Computed values

formula	space group	case	measured	functional	remark	V/N [Å^3/atom]
PtZnAl4	I422	-0.8% uniaxial strain along [001]	-	PET-OMAD-S (machine-learned potential)	-	15.8
ordered Nb₀.₅Ta₀.₅Si	P4/mmm, #123	-	-	r2SCAN	-	16.9
ZrSi₃O₈	Cmmm, #65	-	-	PBEsol	-	9.1
low kalsilite (KAlSiO₄)	-	-1% biaxial strain in the (11-20) plane	unstrained KAlSiO4 (P63): volume = 14.35 Å³/atom (diffraction)	PET-OMAD-S (machine-learned potential)	-	14.3
YSc2InN4	Pmmm	+3% biaxial strain in the (100) plane	-	MACE-MPA-0 (machine-learned potential)	-	13.3
hafnium tantalum niobium carbide Hf₃Ta₂NbC₆	C2/m, #12	-1% biaxial strain in the (001) plane	-	PET-MAD-S 1.6 (machine-learned potential)	-	11.6
tantalum niobium oxide TaNbO₅	Pm, #6	-	-	LDA	-	13.4
yttrium nickel germanide Y₄Ni₉Ge₅	R3̄m, #166	-	-	PBE	-	15.3
zinc-blende ZnS	F-43m	-	volume = 19.78 Å³/atom (diffraction)	PBE	-	20.1
ordered Mg₀.₄Zn₀.₆O	Immm, #71	at 4 GPa	-	PET-OMat-S (machine-learned potential)	-	10.7
ordered Sn₀.₅Si₀.₅O₂	P2₁/c, #14	at 2 GPa	-	PBEsol	-	9.8
AgIn₂Sn₂ intermetallic	I4mm, #107	-	-	r2SCAN	doubtful: this method may have relaxed the cell to another structure than the given one	24.7
matlockite-type BaFBr	P4/nmm, #129	-	volume = 25.20 Å³/atom (diffraction)	PBE+D3	-	25.0
ordered W₀.₅Mo₀.₅SSe	P3m1, #156	+1% biaxial strain in the (0001) plane	-	PET-OMat-S+D3(BJ) (machine-learned potential)	-	18.9
rock-salt lead telluride	Fm3̄m, #225	-1.2% uniaxial strain along [001]	unstrained PbTe (Fm-3m): volume = 33.61 Å³/atom (298 K, diffraction)	GFN1-xTB (tight binding)	-	29.8
Sc2VCo2Si3	Cmcm	-	-	PBE	-	14.7
VCoSi	F-43m	+2% biaxial strain in the (001) plane	unstrained VCoSi (Pnma): volume = 12.23 Å³/atom (293 K, diffraction)	PET-OMat-S (machine-learned potential)	-	13.6
La₄N₂S₃	Pnnm, #58	-	-	PBE	-	24.0
cubic zirconium nitride	-	-	volume = 11.99 Å³/atom (diffraction)	r2SCAN	-	12.1
Hf2TiVO8	P2	-2.4% uniaxial strain along [010]	-	MACE-MPA-0 (machine-learned potential)	-	12.9
Ca2Ni9O13	C2/m	-	-	PBE+U	-	10.1
Fe₃PtNi₄ intermetallic	P4/mmm, #123	-	-	MACE-MPA-0 (machine-learned potential)	-	12.0
ordered GeS₀.₃₇₅Se₀.₆₂₅	C2/m, #12	at 0.5 GPa	-	PET-OMat-S (machine-learned potential)	-	21.6
AgBi₂ intermetallic	P6/mmm, #191	-	-	PET-OMAD-S (machine-learned potential)	-	27.1